compound & space group & system & method & remark & result & experimental value \\
\hline
TiPdPb & F$\bar{4}$3m, No. 216 & - & DFT-LDA & - & conduction-band effective mass 0.85 m₀ & - \\
Ti3CoS6 & R3 & R3 order with 50% unlike pairs & r2SCAN meta-GGA & - & electronic density of states near the Fermi level (within about 0.4 eV) 0.458 states/eV per atom; spin polarisation of the electronic states near the Fermi level -4.63 %; maximum spin magnetic moment on a single atom 1.875 Bohr magnetons; energy difference ΔE with respect to the R$\bar{3}$ ordered configuration 3.483 meV/atom & - \\
Sr$_2$IrGe & R3m, No. 160 & - & DFT-LDA & - & lowest zone-centre optic mode frequency (negative when imaginary) 84.47 cm^-1 & - \\
Ca2YRuO6 & C2/m & - & DFT (PBEsol) & not the ground state & total magnetic moment per atom 0.30 μ_B/atom & - \\
La2Cu2S5 & P42/m & - & PET-OMat-S (machine-learned potential) & - & elastic stiffness constant C$_{44}$ 14.41 GPa; polycrystalline Poisson's ratio ν (Hill average) 0.353; polycrystalline longitudinal elastic wave velocity v$_l$ 4.470 km s⁻¹; transverse sound velocity v$_t$ of the polycrystalline aggregate 2.133 km s⁻¹; Debye temperature from elastic constants 254.1 K & - \\
RhNiZnGa & F$\bar{4}$3m, No. 216 & biaxially strained by +1.2% in the (110) plane & DFT (PBEsol) & - & electronic density of states near the Fermi level (within about 0.2 eV) 0.505 states/eV per atom; mean carrier speed at the Fermi energy 4.557 10⁵ m/s; ΔE vs. the undeformed cell 2.829 meV/atom; average in-plane stress (σ$_{xx}$ + σ$_{yy}$)/2 (tensile > 0) 3.031 GPa & - \\
ZrFeH & Pmma, No. 51 & - & r2SCAN meta-GGA & - & total magnetic moment per atom 0.35 μ_B/atom & - \\
Zr$_2$Fe$_2$In & P4/mbm, No. 127 & - & AM05 & doubtful: it includes the strain energy of another functional's geometry & formation enthalpy -0.21 eV atom⁻¹ & - \\
TaP (tantalum monophosphide) & Fm$\bar{3}$m, No. 225 & - & DFT (PBEsol) & - & polycrystalline longitudinal elastic wave velocity v$_l$ 5.258 km s⁻¹; transverse sound velocity v$_t$ of the polycrystalline aggregate 2.701 km s⁻¹; Debye temperature from elastic constants 359.1 K & - \\
Re$_5$Fe & Cmmm, No. 65 & - & DFT (PBEsol) & - & spin polarisation of the electronic states near the Fermi level -5.18 %; shear modulus (VRH average) 175.8 GPa; Young's modulus (Voigt–Reuss–Hill average) 454.4 GPa; polycrystalline Poisson's ratio ν (Hill average) 0.292; polycrystalline longitudinal elastic wave velocity v$_l$ 5.516 km s⁻¹; transverse sound velocity v$_t$ of the polycrystalline aggregate 2.990 km s⁻¹ & - \\
CaH2 & P42/mnm & - & DFT-LDA & - & cell volume per atom 14.6 Å3/atom & CaH2 (Pnma): volume 12.25 Å³/atom (150 K, diffraction) \\
Au3Cd2AsO6 & C2/m & - & r2SCAN+D3(BJ) & doubtful: the gap is so narrow that the bands may be crossed or inverted & theoretical E$_g$^dir 0.198 eV & - \\